Calculated properties

We ran PBE on Li$_{4}$Si$_{2}$PN$_{3}$ (Amm2) (remark: doubtful: it includes the strain energy of another functional's geometry) and found that its enthalpy of formation is -0.23 eV atom⁻¹.
When the (11$\bar{2}$0) face of TiRh (P$\bar{6}$m2) (10.0 Å film) is calculated with WC (remark: doubtful: it includes the strain energy of another functional's geometry), the surface energy is 1.89 J m-2.
We ran LDA on the (11$\bar{2}$0) face of InGaNAs (R3m) (3.6 Å film) and found that its EA is 4.01 eV.
When the (100) face of SrCu$_{2}$S$_{2}$ (I4/mmm) (11.2 Å film) is calculated with PBEsol, the EA is 3.50 eV.
We ran PBEsol on the (10$\bar{1}$0) face of MgCd$_{2}$O$_{3}$ (P$\bar{3}$m1) (5.6 Å film) and found that its EA is 4.95 eV.
We ran PBEsol on Mo3FeCo2B3 (Amm2) and found that its avg. distance from Co to its 12 NNs is 2.416 Å.
We ran r²SCAN on InSb7 (Im-3m) (remark: doubtful: the cell and its end members may not have kept one structure) and found that its ΔH$_{mix}$ from the I4/mmm end members In and Sb is -10.81 meV/atom.
When Zn$_{3}$Cd$_{2}$S$_{3}$Se$_{2}$ (Cm) is calculated with PET-OMat-S (machine-learned potential), the G$_{VRH}$ is 23.98 GPa, the isotropic Young's modulus in the Voigt–Reuss–Hill (VRH) scheme is 63.03 GPa, the maximum zone-centre phonon frequency ω$_{max}$ of the modelled cell is 299.0 cm^-1 and the enthalpy of mixing ΔH$_{mix}$ from the Cm end members Cd$_{5}$S$_{3}$Se$_{2}$ and Zn$_{5}$S$_{3}$Se$_{2}$ is 8.774 meV/atom.
When the (11$\bar{2}$0) face of HfZrCN (R3m) (4.9 Å film) is calculated with PBE (remark: doubtful), the electronic DOS in a window of about ±0.2 eV centered on the Fermi energy is 0.442 states/eV per atom.
We ran PBE on the (10$\bar{1}$0) face of SrCu$_{4}$As$_{2}$ (R$\bar{3}$m) (6.1 Å film) and found that its surface energy is 0.82 J m-2.
We ran r²SCAN on a (110) slab of IrAl (about 11 Å thick) and found that its electron work function is 5.16 eV.
When a Si substitutional on P (next to 2 Nb and 4 Ta) in TaNbAsP (Cm) (16.7% Si) is calculated with PBE, the calculated electronic gap between occupied and empty levels is 0.000 eV.
We ran PBEsol on the (11$\bar{2}$0) face of HgCd$_{2}$S$_{2}$Se (P3m1) (4.2 Å film) and found that its average nearest-neighbor distance is 2.473 Å, its film thickness t from the outermost nuclear positions is 2.817 Å and its shortest interatomic distance d$_{min}$ is 2.443 Å.
When the (11$\bar{2}$0) face of La$_{2}$Ni$_{2}$I (P$\bar{6}$m2) (8.1 Å film) is calculated with PBEsol, the electronic DOS in a window of about ±0.2 eV centered on the Fermi energy is 1.139 states/eV per atom.
When the (11$\bar{2}$0) face of InGaAlN$_{3}$ (P3m1) (8.2 Å film) is calculated with LDA (remark: doubtful: it includes the strain energy of another functional's geometry), the surface energy is 1.72 J m-2.
We ran LDA on the (010) face of Rb$_{2}$Cs$_{2}$Se$_{3}$S$_{3}$ (Cm) (11.9 Å film) and found that its ionization potential is 4.45 eV.
When an ultrathin sheet of W$_{2}$Mo$_{3}$S$_{3}$Se$_{7}$ (Cm) (2 layers) is calculated with optB88-vdW (remark: doubtful), the EA is 4.28 eV.
We ran PBE on the (11-20) surface of KTiS2 (R-3m) (3.7 Å film) and found that its ionization potential is 3.37 eV.
We ran LDA on the (010) face of ordered Bi$_{2}$S$_{1.5}$Te$_{1.5}$ (Cm) (6.3 Å film) (remark: doubtful: it includes the strain energy of another functional's geometry) and found that its surface energy is 0.69 J m-2.
We ran PBEsol on Zn2HfSnO6 (P21/c) and found that its calculated E$_{g}$^dir is 2.433 eV.
We ran PW91 on the (111) face of L12 lanthanum tristannide (5.5 Å film) and found that its electron work function is 3.63 eV.
We ran SevenNet-l3i5 (machine-learned potential) on a neutral Al vacancy (site 4 of 4) in TiNb2Al9 (C2/m) (24-atom cell, from the pure elements) and found that its formation energy is 1.85 eV.
We ran revPBE+D3(BJ) on Sb2Sn2O7 (Fd-3m) (remark: doubtful: it includes the strain energy of another functional's geometry) and found that its enthalpy of formation is -1.37 eV atom⁻¹.
When CrSiTe$_{3}$ (chromium silicon tritelluride) (R$\bar{3}$) is calculated with rVV10, the enthalpy of formation is -0.12 eV atom⁻¹.
When an ultrathin sheet of GeSb$_{2}$STe$_{3}$ (R3m) (1 layer) is calculated with r2SCAN+rVV10 (remark: doubtful: it includes the strain energy of another functional's geometry), the enthalpy of formation is -0.07 eV atom⁻¹.
We ran RPBE on the (010) face of Sn$_{2}$GeSiO$_{8}$ (Cmm2) (9.6 Å film) and found that its EA is 6.58 eV.
When Mg$_{2}$Zn$_{3}$CdO$_{6}$ (Cm) is calculated with PBE, the enthalpy of formation is -1.76 eV atom⁻¹.
We ran revTPSS on a P substitutional on Te (next to 3 Sc and 3 Sn) in ScSnSbTe$_{4}$ (R3m) (1 in 16) and found that its calculated electronic gap between occupied and empty levels is 0.000 eV.
We ran PBEsol on tetragonal strontium tin oxide and found that its V/N is 13.3 Å³/atom. In experiments on SrSnO3 (Pnma), the volume is 13.13 Å³/atom (diffraction).
We ran PBEsol on the (110) face of GeNiSi (F$\bar{4}$3m) (7.9 Å film) (remark: doubtful: it includes the strain energy of another functional's geometry) and found that its surface energy is 1.14 J m-2.
When a neutral Pd vacancy in HfPd2 (I4/mmm) (under +2.4% of biaxial strain in the (001) plane, 27-atom cell) is calculated with revPBE, the electronic DOS in a window of about ±0.4 eV centered on the Fermi energy is 0.545 states/eV per atom.
We ran r²SCAN on the (11-20) surface of Li5NCl2 (R-3m) (5.4 Å film) and found that its surface energy is 0.49 J m-2.